DFT results

optB88-vdW gives orthorhombic TaNb2P3 (No. 71) a theoretical electronic band gap of 0.00 eV. GW (G0W0@LDA) gives rhombohedral BaTiO3 a theoretical electronic band gap of 4.34 eV. When BaTiO3 (P4mm) is measured, the band gap is 3.3 eV (n-type). DFT-PBEsol predicts that a nanosheet of FeTaSe4 (uniaxial ε = +2.4% along the shortest lattice translation) has a theoretical electronic band gap of 0.00 eV. DFT-HSE06 predicts that stishovite (SiO2) (No. 136) has a theoretical electronic band gap of 7.19 eV. When SiO2 (P42/mnm) is measured, the optical gap is 8.75 eV (single crystal, 290 K, optical absorption threshold). DFT-PBE gives SnSiO4 (I-4) a theoretical electronic band gap of 3.33 eV. DFT-HSE06 predicts that α-CsPbI3 (No. 221) has a theoretical electronic band gap of 1.99 eV. DFT-HSE06 predicts that a nanosheet of Sn2SiGeSe8 has a theoretical electronic band gap of 0.72 eV. DFT-HSE06 predicts that cubic Mg2SSe (No. 216) has a theoretical electronic band gap of 3.70 eV. DFT-PBE predicts that rhombohedral YAlO3 (No. 167) has a theoretical electronic band gap of 5.17 eV. r2SCAN+rVV10 predicts that monoclinic HfPtS4 (No. 10) ((100)-plane biaxial strain: -1.2%) has a theoretical electronic band gap of 0.92 eV. PBE0@PBE gives orthorhombic GaAlPSb (No. 25) (under +2.25% shear between [010] and [001]) (remark: doubtful: the step to a band edge, which was taken from another method's bands, may not hold here) a theoretical electronic band gap of 1.55 eV. HSE06@PBE predicts that β-quartz GeO2 has a theoretical electronic band gap of 4.83 eV. In the lab, GeO2 (rutile, P42/mnm) shows a band gap of 4.68 eV (10 K, optical absorption).